With SCAN, we obtain for tetragonal PbTiO3 (P4mm) (remark: doubtful: it relaxed to a cell whose proportions differ from the given one's by over 8%) a mean atomic volume of 12.7 Å³/atom. In the lab, it shows a volume of 12.67 Å³/atom (158 K, diffraction).

Calculations on ordered Hf0.25Ti0.75O2 (Cmmm, no. 65) (+1% biaxial strain parallel to (001), zero out-of-plane strain) with PBEsol yield a ⟨d_NN⟩ of 1.964 Å, a min. Ti–1NN distance of 1.943 Å and a maximum distance from Ti to its first-shell neighbors of 2.040 Å.

With PBE+D3, we obtain for AsCa4Sn (I4mm, no. 107) a mean atomic volume of 29.5 Å³/atom.

Calculations on ordered Cd0.25Zn0.75Te (Amm2, no. 38) (uniaxial [001] strain of +1.6%) with HSE06@PBE yield a theoretical bandgap energy of 1.58 eV.